## orthorhombic cerium tantalate
DFT-PBE results
volumetric mass density: 7.67 g/cc
E<sub>hull</sub> (compound itself excluded from the hull): 18 meV atom⁻¹
cohesive energy: 7.31 eV per atom
total density of states (TDOS) at E<sub>F</sub>: 0.40 per eV per atom

## Dy<sub>2</sub>SiTe (C2/m)
DFT-PBEsol results
ΔH<sub>f</sub>: -1.11 eV per atom

## WSe<sub>2</sub> (tungsten diselenide) (P-6m2), start: r²SCAN
GW (G₀W₀@r2SCAN) results
calculated electronic band gap: 1.86 eV
expt.: WSe2 (P-6m2): optical gap 1.74 eV (film, 1 layer, 0 K, photoluminescence of the neutral exciton)

## BaAl<sub>2</sub>Te<sub>4</sub> (barium aluminum telluride) (P4/nbm)
DFT-PBE results
ΔH<sub>f</sub>: -0.91 eV per atom

## marcasite-type iron diselenide
DFT (r2SCAN) results
K<sub>0</sub>: 125 GPa
expt.: bulk modulus 114.1 GPa (marcasite type (ferroselite), single crystal, 298 K, third-order Birch-Murnaghan fit, pressure derivative fixed at 4.6, X-ray diffraction under pressure)

## Fe<sub>2</sub>NiN (iron nickel nitride) (C222<sub>1</sub>)
DFT (r2SCAN) results
largest atom-resolved magnetic moment: 2.61 Bohr magnetons
magnetization: 0.00 T
Fermi-level spin polarization magnitude: 0.0 %
energy change from FM to the most stable non-FM ordering: -38 meV per magnetic atom

## KSrCl3 (Pnma)
hybrid DFT (HSE06) results
calculated electronic band gap: 6.69 eV

## Ir3AsS4 (Cc)
DFT (r2SCAN) results
average volume per atom: 16.2 Å³ per atom

## La<sub>2</sub>CuO<sub>3</sub>F<sub>2</sub> (Cccm)
DFT (r2SCAN) results
magnetic moment: 0.00 μB per atom

## NbV<sub>2</sub>B<sub>2</sub> (niobium vanadium boride) (P4/mbm)
DFT (r2SCAN) results
average volume per atom: 10.8 Å³ per atom

## V<sub>2</sub>Ni<sub>3</sub>Si (vanadium nickel silicide) (P6<sub>3</sub>/mmc), non-spin-polarized
DFT (r2SCAN) results
K<sub>0</sub>: 235 GPa

## Cs<sub>3</sub>CuCoO<sub>5</sub> (cesium copper cobalt oxide) (P1)
DFT (r2SCAN) results
magnetic moment: 0.00 μB per atom

## BeMn<sub>3</sub>O<sub>4</sub> (beryllium manganese oxide) (I-42m)
r2SCAN+U results
ΔH<sub>f</sub>: -2.18 eV per atom

## RbZnP<sub>3</sub>O<sub>9</sub> (R3)
DD-r2SCANH with spin-orbit coupling results
calculated electronic band gap: 9.55 eV

## CoFe<sub>2</sub>S<sub>6</sub> (cobalt iron sulfide) (Pnnm)
r2SCAN+rVV10 results
magnetic moment: 0.11 μB per atom

## CaZn<sub>2</sub>N<sub>2</sub> (calcium zinc nitride) (P-3m1)
evGW0 results
calculated electronic band gap: 2.05 eV
expt.: band gap 1.9 eV (crystalline CaZn2N2, powder, 300 K, optical absorption)

## KSbSe2 (C2/c)
HSEsol results
average volume per atom: 31.9 Å³ per atom
expt.: KSbSe2 (P-1): volume 30.48 Å³/atom (diffraction)

## A15 Nb<sub>3</sub>Os (Pm-3n)
DFT-PBE results
K<sub>0</sub>: 226 GPa

## CoSiSe (P2<sub>1</sub>/c)
DFT (r2SCAN) results
ΔH<sub>f</sub>: -0.24 eV per atom

## Cs<sub>3</sub>LiF<sub>4</sub> (cesium lithium fluoride) (I-43m)
DFT (r2SCAN) results
magnetic moment: 0.00 μB per atom

## B2 AuZn (Pm-3m)
DFT (r2SCAN) results
K<sub>0</sub>: 136 GPa
expt.: bulk modulus 122 GPa (neutron scattering in a pressure cell)

## SrMo<sub>2</sub>O<sub>4</sub> (strontium molybdenum oxide) (P2<sub>1</sub>/m)
DFT (r2SCAN) results
volumetric mass density: 6.51 g/cc
E<sub>hull</sub> (compound itself excluded from the hull): 207 meV atom⁻¹
cohesive energy: 5.66 eV per atom
total density of states (TDOS) at E<sub>F</sub>: 0.30 per eV per atom

## Rb<sub>2</sub>Y<sub>2</sub>SnSe<sub>5</sub> (rubidium yttrium tin selenide) (P2<sub>1</sub>/m)
r2SCAN+rVV10 results
average volume per atom: 31.8 Å³ per atom

## Sr<sub>2</sub>CrO<sub>3</sub> (strontium chromium oxide) (Cmcm)
r2SCAN+U results
magnetic moment: 0.00 μB per atom

## TaF<sub>5</sub> (tantalum pentafluoride) (I4/mmm)
hybrid DFT (HSE06) results
calculated electronic band gap: 7.08 eV

## Rb2NaP (P63/mmc)
a learned potential, harmonic, on a structure that the potential relaxed and DFT didn't results
lowest Γ-point optical phonon frequency from a machine-learned potential (negative if imaginary): 53 cm^-1
MLIP highest zone-center phonon frequency without the non-analytical correction: 180 cm^-1
lowest cell-doubling zone-boundary phonon frequency (MLIP, imaginary modes shown as negative): 29 cm^-1
largest imaginary phonon frequency from a machine-learning potential (given as negative, 0 if none): 0 cm^-1
highest phonon frequency from a machine-learned interatomic potential: 212 cm^-1
first moment of the normalised phonon DOS from a machine-learned potential: 108 cm^-1

## CuGaSi<sub>2</sub>As<sub>4</sub> (Pmn2<sub>1</sub>)
DFT (r2SCAN) results
volumetric mass density: 4.83 g/cc
cohesive energy: 3.62 eV per atom

## LiSrNiF<sub>6</sub> (lithium strontium nickel fluoride) (Pmmm)
r2SCAN+U results
magnetic moment: 0.00 μB per atom

## MnV<sub>2</sub>O<sub>5</sub> (manganese vanadium oxide) (Cc)
PBE+U results
ΔH<sub>f</sub>: -2.34 eV per atom

## Ba<sub>2</sub>MgSb<sub>2</sub> (barium magnesium antimonide) (Ibam)
r2SCAN+rVV10 results
ΔH<sub>f</sub>: -1.16 eV per atom

## GaAsH<sub>2</sub> (P2<sub>1</sub>3)
hybrid DFT (HSE06) results
calculated electronic band gap: 3.83 eV

## Ce<sub>3</sub>GeSi<sub>5</sub> (P-62m)
DFT-PBE results
average volume per atom: 20.2 Å³ per atom